Simulation summary

WTiO4 in Cmmm by DFT-PBE => largest O–ligand distance in the first coordination shell 2.030 Å
Ba2TiSnO6 in Pmm2, +0.8% uniaxial strain along [001] by PET-OMAD-S (machine-learned potential) => average volume per atom 13 Å³/atom
PbZrCl6 in No. 51 by DFT-r2SCAN (remark: doubtful) => average DOS within approximately ±0.4 eV of the Fermi level 0.312 states/eV per atom
Ag6Cr2O8BrCl in No. 99 by DFT (LDA) (remark: doubtful) => directionally averaged hole effective mass (harmonic mean) 0.979 m_0
SnSi5C6 in P3m1 by RPBE => theoretical minimum direct band gap 2.389 eV
RbMnOF3 in Pbam by DFT-r2SCAN => total magnetic moment per atom 0.5 μB per atom
tantalum monocarbide (TaC) in No. 194, at 10 GPa by DFT-PBEsol => average volume per atom 11 Å³/atom; vs expt.: TaC (Fm-3m) at ambient pressure: volume 11.04 Å³/atom (diffraction)
Bi6Te5Se in No. 156 by HSE06@PBE (remark: doubtful: the gap is so narrow that the bands may be crossed or inverted) => theoretical minimum direct band gap 0.127 eV
V2MoRu in No. 225, at 6 GPa by DFT-r2SCAN (remark: without LO-TO splitting) => maximum zone-center phonon frequency (no LO-TO splitting) 265 cm⁻¹
IrCuAl2 in No. 156, at the lattice parameters of NiCuAl2 by DFT (LDA) => average DOS within approximately ±0.2 eV of the Fermi level 0.374 states/eV per atom, Fermi-surface average of v_F 6.762 10⁵ m/s
Pb4Sn2Nb2O13 in Imm2 by DFT-PBE => theoretical minimum direct band gap 1.909 eV
1T-hafnium disulphide in No. 164 by LAK => theoretical minimum direct band gap 2.386 eV
Sc2Ru3Fe3C2 in No. 115 by PET-OMat-S (machine-learned potential) => minimum optical phonon frequency ω_min at the Γ point (imaginary modes negative) 115.9 cm⁻¹
PbSnPBi in No. 160, at 2 GPa by DFT-PBE => relative volume change -7.662 %
In2AlAs3 in No. 156, uniaxial strain ε = -1.2% along [11-20] by MACE-MPA-0 (machine-learned potential) => average volume per atom 27 Å³/atom
Cd4SSe2Te in No. 6, biaxially strained by +2% in the (001) plane by DFT-r2SCAN => theoretical energy band gap 0.7 eV
PbSnO2 in No. 99, uniaxial strain ε = +1.5% along [110] by DFT (LDA) => average volume per atom 18 Å³/atom
SrCaTi2O6 in No. 225 by AM05 => electron effective mass 0.52 m_0
InGa2AlO6 in No. 8, biaxially strained by -1.6% in the (001) plane by PBE+D4 => theoretical energy band gap 1.8 eV
CdMgW2O8 in No. 3 by PET-OMat-S (machine-learned potential) => average volume per atom 12 Å³/atom
Zr3Si5C8 in No. 81, biaxially strained by +1% in the (100) plane by DFT (LDA) (remark: doubtful: the gap is so narrow that the bands may be inverted) => directionally averaged hole effective mass (harmonic mean) 0.691 m_0
W3ZrGeSi7 in No. 107 by DFT-PBE => average DOS within approximately ±0.4 eV of the Fermi level 0.279 states/eV per atom
TaNbC2 in No. 123 by revPBE => average DOS within approximately ±0.2 eV of the Fermi level 0.336 states/eV per atom, Fermi-surface average of v_F 8.669 10⁵ m/s
aluminium arsenide (AlAs), uniaxial strain ε = +2.4% along [001] by GW (G0W0@PBE) => theoretical energy band gap 2.0 eV; vs expt.: unstrained AlAs (F-43m): band gap 2.16 eV (298 K)
MnP-type zirconium monotelluride, uniaxial strain ε = +0.5% along [100] by DFT-PBE => largest Zr–ligand distance in the first coordination shell 3.249 Å, avg. transverse strain ε_T -0.200 %
zirconium orthosilicate (ZrSiO4) in No. 65 by GW (G0W0@PBE) => theoretical minimum direct band gap 3.160 eV
BaSrZrSnO6 in No. 216, biaxially strained by +1.6% in the (001) plane by DFT-PBEsol => theoretical energy band gap 4.1 eV
B2 TaRu in Pm-3m by DFT-r2SCAN (remark: doubtful: the cell is unstable against strain in DFT) => C11 106.1 GPa, C12 351.1 GPa, C44 87.77 GPa
CsKHCl in No. 99 by DFT-PBEsol (remark: without LO-TO splitting) => maximum zone-center phonon frequency (no LO-TO splitting) 535 cm⁻¹
Ru4Pt in P-3m1 by LAK => average DOS within approximately ±0.2 eV of the Fermi level 0.917 states/eV per atom
Sc2YAlO6 in P-6m2, at 16 GPa by DFT-PBE => theoretical energy band gap 3.7 eV
TiNb2CN2 in P3m1, on the lattice of HfNb2CN2 by DFT-r2SCAN => average nearest-neighbor distance 2.224 Å, ⟨d_NN⟩ (Ti site, 6-fold coordination) 2.221 Å